When a two-dimensional structure of CaSb2F12 (P-1, No. 2) (1 layer) is calculated with MS1, the E_vac − E_CBM is 5.21 eV.

We ran HSE06 on Ba4Rh2AuZn (P-6m2) and found that its average DOS within approximately ±0.4 eV of the Fermi level is 0.626 states/eV per atom.

We ran PBEsol on the MgVO3(0 1 0) surface (Cmcm, No. 63) (5.1 Å film) and found that its E_vac − E_CBM is 3.54 eV.

We ran r2SCAN+D3(BJ)+SOC on Te substituting for S (next to 2 Cu and 2 Pt) in Pt2CuS4 (P-1) (1 in 24) (remark: doubtful: it includes the strain energy of another functional's geometry) and found that its energy of substitution is 0.75 eV.

We ran r²SCAN on the ScCuSSe(1 0 0) surface (C2/m, No. 12) (12.4 Å film) and found that its calculated minimum direct energy gap is 0.958 eV.

We ran r²SCAN on a Nb atom occupying a Zr lattice site (NbZr) in Sc4ZrRh5 (P4/mmm, No. 123) (1 in 4) and found that its a is 3.222 Å, its cell parameter along the c axis is 16.11 Å, its avg. dopant–NN distance (8 neighbors) is 2.762 Å and its lattice volume change on a per-atom basis is -0.713 %.

When the Ca2SnTe3(1 0 0) surface (Immm, No. 71) (8.9 Å film) is calculated with HISS, the E_vac − E_CBM is 2.87 eV.

We ran HISS on Fr4OCl2 (I4/mmm, No. 139) and found that its effective mass of electrons is 0.39 m0.

We ran HSE06 on the (100) surface of Mg4Zr5 (I4/mmm) (18.8 Å film) and found that its average DOS within approximately ±0.2 eV of the Fermi level is 0.838 states/eV per atom.

When the Rb2IrO2F4(1 1 0) surface (C2/m, No. 12) (15.5 Å film) is calculated with PBEsol, the surface energy per unit area is 0.19 J/m2.

We ran HSEsol on a (001)-cut slab of ScSe2 (about 10 Å thick, with Te for the outermost Se) and found that its ionization potential is 4.77 eV.

We ran PBEsol on the PtAg2(1 0 0) surface (P2/m, No. 10) (13.8 Å film) and found that its WF is 4.94 eV.

When the Ti2NbCN2(1 1 0) surface (I4mm, No. 107) (4.3 Å film) is calculated with WC (remark: doubtful: it includes the strain energy of another functional's geometry), the surface energy per unit area is 1.75 J/m2.

We ran r2SCAN+rVV10 on the (100) surface of SrMgSn (Pnma) (8.1 Å film) and found that its E_vac − E_CBM is 4.13 eV.

When ZrVAg (P4/nmm, No. 129) is calculated with r2SCAN+SOC (remark: doubtful: it includes the strain energy of another functional's geometry), the E_f is 0.00 eV per atom.

We ran HSE06 on a neutral Ni vacancy defect (VNi) in MoPtNi4 (F-43m, No. 216) (24-atom cell) and found that its average DOS within approximately ±0.4 eV of the Fermi level is 0.482 states/eV per atom.

When Lu2C3N6 (R32, No. 155) is calculated with HSE06, the calculated band gap is 4.97 eV.

When the Mo2PtC(10-10) surface (P-3m1, No. 164) (5.0 Å film) is calculated with LDA, the WF is 4.64 eV.

We ran r²SCAN on a neutral Bi vacancy in K2AcBiSe4 (P2/m) (32-atom cell, from the pure elements) and found that its ΔE_f is 5.01 eV.

We ran r²SCAN on the Mg2V3O8(1 0 0) surface (C2/m, No. 12) (4.9 Å film) and found that its net magnetization is 0.23 Bohr magnetons per atom.

We ran r²SCAN on a Ga atom occupying an In lattice site (GaIn) in Ca5Cu2In (Fmmm, No. 69) (1 in 4) and found that its average DOS within approximately ±0.4 eV of the Fermi level is 0.615 states/eV per atom.

We ran vdW-DF-cx on the Nb2Cu(1 0 0) surface (P4/nmm, No. 129) (8.1 Å film) and found that its WF is 3.26 eV.

We ran r2SCAN-L on a neutral Zr vacancy defect (VZr) (site 4 of 5) in Mg3HfZr12 (P4/mmm, No. 123) (32-atom cell) and found that its average DOS within approximately ±0.4 eV of the Fermi level is 1.219 states/eV per atom.

We ran rVV10 on WMoS4 (Amm2) and found that its calculated widest gap in the density of states around E_F is 0.911 eV and its calculated ε(lowest unoccupied) − ε(highest occupied) is 0.911 eV. In the lab, WMoS4 (alloy, P63/mmc) shows a band gap of 1.4 eV (photoluminescence at ambient conditions).